Q: What does PET-OMat-S (machine-learned potential) give for Ga2AlNSb2 [I-4m2] (remark: without LO-TO splitting)?
A: The top optical phonon is 613 cm-1.

Task: estimate the MS0 result for Ta8Al [I4/mmm, tetragonal].
Answer: calculated band gap 0.0 eV

Q: What does r²SCAN give for Mg2Ti3Ag [P4/mmm, tetragonal] (remark: doubtful)?
A: The volume is 19 Å³/atom.

Q: What does Tersoff (force field) give for GeSi3 [P3m1, trigonal] (-1.2% isotropic strain within the (0001) plane)?
A: The volume is 20 Å³/atom.

When Ba2BiTaO6 (R-3) is measured, the band gap is 3.2 eV (film, 40 nm, optical absorption).
Task: estimate the HSE06 result for rhombohedral Ba2BiTaO6.
Answer: calculated smallest direct gap 3.643 eV

Q: What does MACE-MPA-0 (machine-learned potential) give for La4PdAg3 [P4/mmm, tetragonal]?
A: The volume is 27 Å³/atom.

Q: What does LDA give for HfTiO [P3m1, trigonal]?
A: The density of states within about 0.2 eV of the Fermi level is 0.322 states/eV per atom and the mean Fermi velocity is 4.450 10⁵ m/s.

Task: estimate the rVV10 result for Nb3SnS7Se [P3m1, trigonal] (remark: without LO-TO splitting).
Answer: top optical phonon 360 cm-1

Q: What does r²SCAN give for Ba4SbBiO [I4mm]?
A: The volume is 37 Å³/atom.

Experimentally, YCo3B2 (P6/mmm) at ambient pressure has a band gap of 0 eV (a metal, no gap).
Q: What does WC give for YCo3B2 [P6/mmm] (at 10 GPa)?
A: The calculated band gap is 0.0 eV.

Task: estimate the PBEsol result for Ba3MoO6 [R-3, rhombohedral].
Answer: energy of formation -2.6 eV/atom

Task: estimate the r²SCAN result for yttrium monocarbide [R-3m, rhombohedral].
Answer: density 5.019 g/cm³, mean distance to the nearest neighbour 2.273 Å, lattice constant a 3.423 Å, lattice constant c 19.75 Å and mean distance from the C site to its 3 nearest neighbours 1.976 Å

Experimentally, Sc2O3 (Ia-3) has a volume of 11.96 Å³/atom (diffraction).
Q: What does HISS give for Gd2S3-type scandia?
A: The volume is 10 Å³/atom.

Task: estimate the r²SCAN result for Pt2Ag [I4/mmm].
Answer: resistivity from phonons at 300 K (in the basal plane) 15.00 μΩ cm, resistivity from phonons at 300 K (along c) 24.63 μΩ cm, electron-phonon coupling constant λ 0.459 and electrons' mean free path at 300 K 6.165 nm

Q: What does r²SCAN give for Ra2YSbO6 [Fm-3m, cubic]?
A: The lowest optical phonon at the zone centre (negative if imaginary) is 89.55 cm⁻¹, the mean electronic relative permittivity is 4.031, the long-wavelength refractive index (mean over directions) is 2.008 and the birefringence (extraordinary less ordinary index) is 0.000.

Q: What does PET-OMat-S (machine-learned potential) give for MgCd7S8 [P3m1, trigonal]?
A: The lowest optical phonon at the zone centre (negative if imaginary) is 41.19 cm⁻¹, the mean lattice thermal conductivity at 300 K is 7.725 W/(m K), the lattice thermal conductivity across the c axis at 300 K is 7.398 W/(m K), the lattice thermal conductivity along the c axis at 300 K is 8.379 W/(m K) and the mean lattice thermal conductivity at 300 K with a single isotope of each element is 7.964 W/(m K).

Task: estimate the r2SCAN+D3(BJ) result for LaPt4Zn [F-43m, cubic].
Answer: volume 18 Å³/atom

Q: What does r²SCAN give for SiGe3C4 [P-43m, cubic]?
A: The mean lattice thermal conductivity at 300 K is 183.0 W/(m K).

Q: What does SevenNet-l3i5 (machine-learned potential) give for TaRhIr2 [P4/mmm, tetragonal]?
A: The elastic constant C44 is 105.4 GPa, the Poisson's ratio (Hill average) is 0.364, the longitudinal speed of sound in a polycrystal is 4.834 km/s, the transverse speed of sound in a polycrystal is 2.233 km/s and the elastic Debye temperature is 303.0 K.

Task: estimate the SOGGA11 result for SrAu2In [R-3m, rhombohedral].
Answer: energy of formation -0.5 eV/atom

Q: What does PBEsol+DMFT give for Sc3CoIn2 [P4/mmm, tetragonal] (+2.4% isotropic strain within the (110) plane)?
A: The calculated band gap is 0.0 eV.

Task: estimate the PBEsol result for CdAl2SeTe3 [P1, triclinic] (uniaxially strained by -1.5% along [010]).
Answer: energy relative to the unstrained cell 0.617 meV/atom and uniaxial stress, positive in tension -0.433 GPa

Task: estimate the r²SCAN result for RbInO2 [R3m].
Answer: mean electron mass 0.30 m_e

Task: estimate the PBEsol result for Ba6Bi2SbBr3 [C2/m] (remark: doubtful).
Answer: hole mass (harmonic mean over directions) 0.456 m_e

Task: estimate the HSE06 result for Zn5S2Se2Te [R3m, rhombohedral] (+3% isotropic strain within the (10-10) plane).
Answer: calculated band gap 0.8 eV

Q: What does PBEsol give for Sn2Ge5C [Cmm2, orthorhombic]?
A: The longitudinal speed of sound in a polycrystal is 4.568 km/s, the transverse speed of sound in a polycrystal is 2.524 km/s and the elastic Debye temperature is 297.7 K.

Task: estimate the HSE06 result for Ti2NbAu [P4/mmm, tetragonal].
Answer: calculated band gap 0.0 eV

Task: estimate the MACE-MPA-0 (machine-learned potential) result for Ga2Al2N3P [Cmm2, orthorhombic] (remark: without LO-TO splitting).
Answer: top optical phonon 543 cm-1

Q: What does r²SCAN give for W2Mo3 [I4/mmm, tetragonal]?
A: The resistivity times mean free path, ρλ (along c) is 7.928 10⁻¹⁶ Ω m².

Q: What does r²SCAN give for Ba3Pt3Al2ZnIn3 [Cm, monoclinic]?
A: The energy of formation is -0.7 eV/atom.

Q: What does HSE06 give for InSnSb [P63mc, hexagonal] (under uniaxial strain of +2.4% in the [0001] direction, other dimensions fixed)?
A: The calculated band gap is 0.0 eV.

In the lab, MgCO3 (R-3c) shows a highest zone-centre phonon of 1446 cm⁻¹ (single crystal, Raman).
Q: What does PET-OMAD-S (machine-learned potential) give for magnesite (MgCO3) [R-3c] (remark: without LO-TO splitting)?
A: The top optical phonon is 1434 cm-1.